CdMgSe$_{2}$O$_{8}$ (space group C2/m, monoclinic)
functional: rSCAN
remark: doubtful: it includes the strain energy of another functional's geometry
formation enthalpy: -1.3 eV atom⁻¹

W$_{4}$Se$_{7}$Te (space group P3m1, trigonal), antimony substitutional on selenium (site 2 of 7), 1 in 28
functional: PET-OMat-S+D3(BJ) (machine-learned potential)
energy of substitution: 1.6 eV

Pb2MoWO8 (space group I-4)
functional: GGA-PBE
formation enthalpy: -1.9 eV atom⁻¹

Ta2Se3S (space group P3m1), neutral Ta vacancy (next to 6 Se), 24-atom cell, from the pure elements
functional: r²SCAN
remark: doubtful: it includes the strain energy of another functional's geometry
formation enthalpy: 3.3 eV

Pb3SeTe2 (space group Immm), (001) surface, 13.4 Å film
functional: PET-OMAD-S (machine-learned potential)
surface energy per unit area: 0.3 J/m2

Zn$_{4}$CdS$_{4}$Se (space group R3m, rhombohedral)
functional: Stillinger-Weber (force field)
V/N: 21 A^3/atom

Pd$_{2}$CoRuSi$_{8}$ (space group P2/m, monoclinic), neutral silicon vacancy (next to 2 Co, 1 Pd, 1 Ru and 6 Si), 24-atom cell, from the pure elements
functional: DFT-LDA
formation enthalpy: 2.2 eV

NbTa$_{3}$C$_{4}$ (space group Cmmm, orthorhombic), neutral tantalum vacancy (site 1 of 2), 32-atom cell
functional: GGA-PBEsol
density of states within about 0.4 eV of the Fermi energy: 0.306 states/eV per atom

Zn$_{2}$CaSr$_{3}$N$_{4}$ (space group Amm2, orthorhombic)
functional: GGA-PBEsol
shear sound speed (polycrystalline): 2.925 km/s
Θ$_{D}$ (elastic): 370.4 K

WS$_{2}$ (space group P6$_{3}$/mmc, hexagonal), free-standing 2D crystal, 1 layer
functional: GLLB-SC
theoretical VBM–CBM gap: 2.6 eV
experiment: WS2 (single layer 1H, P63/mmc): band gap 2.4 eV (monolayer, film)

Cd$_{2}$AsCl (space group P3m1, trigonal), (11$\bar{2}$0) slab, 6.8 Å film
functional: GGA-PBE
ionization potential: 5.3 eV

AlGa$_{7}$Sb$_{3}$As$_{5}$ (space group Pm, monoclinic)
functional: GGA-PBEsol
crystallographic density D$_{x}$: 5.246 g cm⁻³
average distance from each atom to its closest neighbor: 2.485 Å
unit cell dimension a: 7.149 Å
unit cell dimension b: 4.128 Å
cell parameter along the c axis: 13.67 Å
β (conventional cell): 100.1 degrees

L10 GaMn (space group P4/mmm, tetragonal), (110) slab, 13.4 Å film
functional: GGA-PBEsol
work function: 4.7 eV

Fe$_{8}$S$_{4}$Te$_{3}$Se, free-standing 2D crystal
functional: GGA-PBEsol
theoretical VBM–CBM gap: 0.0 eV

CuIrRb$_{3}$CsC$_{4}$ (space group P3m1, trigonal)
functional: HSE03
remark: doubtful: it includes the strain energy of another functional's geometry
alloy formation enthalpy from the P$\bar{3}$m1 parent compounds Rb$_{4}$IrCuC$_{4}$ and Cs$_{4}$IrCuC$_{4}$: 3.431 meV per atom

Al$_{4}$In$_{2}$N$_{5}$P (space group P3m1, trigonal), neutral aluminum vacancy (site 4 of 4), 36-atom cell
functional: GGA-PBEsol
density of states within about 0.4 eV of the Fermi energy: 0.066 states/eV per atom

IrWO5 (space group Amm2), (110) surface, 5.5 Å film
functional: r²SCAN
work function: 7.5 eV

H$_{2}$CrO$_{2}$ (space group Cmc2$_{1}$, orthorhombic), free-standing 2D crystal, 2 layers
functional: HSEsol
remark: not the ground state
theoretical VBM–CBM gap: 2.2 eV

PbHfSrBaO$_{6}$ (space group Pmmm, orthorhombic)
functional: GGA-PBEsol
remark: doubtful
orientationally averaged effective hole mass (harmonic average): 1.148 mₑ

SnGeBi4Te8 (space group C2/m), sheet, 2 layers
functional: DFT-LDA
ionization potential: 5.1 eV

RuY$_{3}$ (space group Pnma, orthorhombic), (100) slab, 10.8 Å film
functional: GGA-PBEsol
work function: 2.8 eV

NbS$_{2}$Br$_{2}$ (space group C2/m, monoclinic)
functional: PET-OMAD-S+D3(BJ) (machine-learned potential)
formation enthalpy: -1.1 eV atom⁻¹

SnHfS$_{4}$ (space group Imma, orthorhombic)
functional: HSEsol
theoretical VBM–CBM gap: 1.1 eV

Zn$_{2}$MgO$_{3}$ (space group R3, rhombohedral)
functional: PBE0
theoretical VBM–CBM gap: 3.9 eV
experiment: Zn2MgO3 (alloy, P63mc): band gap 3.99 eV (film, optical transmission)